Calculated properties

formula  space group  system  method  remark  result  expt.
SP₂O₆F₂  P3̄  -  r²SCAN+D3(BJ)  -  formation energy per atom -1.76 eV per atom  -
SbAsP₆  R3  -  r²SCAN+D4  -  average volume per atom 21.5 A^3/atom  -
ordered Mg₀.₅Zn₀.₅Lu  P4/mmm  same cell size and shape as MgLa₂Zn  DFT-PBEsol  -  DOS within ~0.2 eV of EF 0.923 states/eV per atom; Fermi-surface average of vF 3.070 10⁵ m/s; Drude ħω_p (rms average over x, y and z) 3.805 eV; Drude ħω_p (ab-plane component) 3.819 eV; bare c-axis plasma frequency ωp,c 3.778 eV; direction-averaged ρλ 14.13 10⁻¹⁶ Ω m²  -
ordered Sn₀.₃₇₅Si₀.₆₂₅  I4̄2m  -  DFT (LDA)  -  elastic tensor component C13 49.31 GPa; elastic tensor component C33 113.4 GPa; elastic tensor component C44 55.07 GPa; Poisson's ratio νH in the Hill approximation 0.240; Vickers hardness predicted by an empirical model 6.715 GPa; longitudinal sound velocity vl (polycrystalline) 5.592 km/s  -
Ba2HfZrO6  Fm-3m  -  DFT-r2SCAN  -  average volume per atom 14.7 A^3/atom  -
MgHg2BeTe4  P-4m2  -  DFT-PBEsol  -  electron band mass 0.07 m_0  -
Sr2AgGa  Fm-3m  -  DFT (LDA)  -  average volume per atom 26.9 A^3/atom  -
In₄Al₂PSb₅  P3m1  (0001) in-plane biaxial strain of +3%  PET-OMat-S (machine-learned potential)  without LO-TO splitting  highest-frequency Γ mode without LO–TO splitting 303 cm-1  -
ordered Hg₀.₅Zn₀.₅S₀.₂₅Se₀.₇₅  R3m  -  HISS+SOC  -  average volume per atom 24.7 A^3/atom  -
corundum-type In₂S₃  -  -  DFT-PBEsol  -  computed energy gap 0.45 eV  In2S3 (beta, tetragonal, I41/amd): band gap 2.0 eV (single crystal, optical absorption)
YTlSe2  P63/mmc  +2% biaxial strain in the (0001) plane  DFT-r2SCAN  -  strain component in the direction normal to (0001) -1.417 %  -
ScZrAl4  F-43m  -  PET-OMat-S (machine-learned potential)  without LO-TO splitting  highest-frequency Γ mode without LO–TO splitting 475 cm-1  -
MnMoN2  P63/mmc  -  SevenNet-0 (machine-learned potential)  not the ground state  softest optical mode frequency at q = 0 (negative if unstable) -124.8 cm-1  -
Sr2ZnS2F2  P-4m2  -  DFT-HSE06  -  formation energy per atom -2.63 eV per atom  -
Fe2As2O7  C2/m  on the lattice of Fe2P2O7  mTASK  -  computed energy gap 0.16 eV  -
VMoIrCu  Pmmm  -  DFT (LDA)  -  average volume per atom 13.0 A^3/atom  -
RbBeCl₃  Cmc2₁  +2.4% strain along [001], no Poisson relaxation  HISS  -  computed energy gap 7.34 eV  -
InAlPAs  P3m1  -  PET-OMAD-S (machine-learned potential)  without LO-TO splitting  highest-frequency Γ mode without LO–TO splitting 401 cm-1  -
ordered TiSi₀.₇₅Ge₀.₂₅Te  I4̄2m  -  OFR2  doubtful: it relaxed to a cell whose proportions differ from the given one's by over 8%  average volume per atom 20.1 A^3/atom  -
CAl4Cl6O  R3m  -  r²SCAN+D3(BJ)  -  softest optical mode frequency at q = 0 (negative if unstable) -95.65 cm-1  -
Cu2MnSbS4  I-42m  -  r²SCAN+rVV10  -  DOS within ~0.4 eV of EF 0.274 states/eV per atom; electron spin polarization in an energy window around EF 31.51 %; largest single-site spin moment (m_max) 4.175 μB  -
Au₂CdSnS₄  I4̄2m  -  DFT-HSE06  -  average volume per atom 24.2 A^3/atom  -
ZnZr  P-3m1  -  DFT-PBEsol  -  average volume per atom 18.9 A^3/atom  ZnZr (Pm-3m): volume 18.56 Å³/atom (diffraction)
BaPdCdGa  R3m  -2% uniaxial strain along [0001]  DFT-HSE06  without LO-TO splitting  highest-frequency Γ mode without LO–TO splitting 158 cm-1  -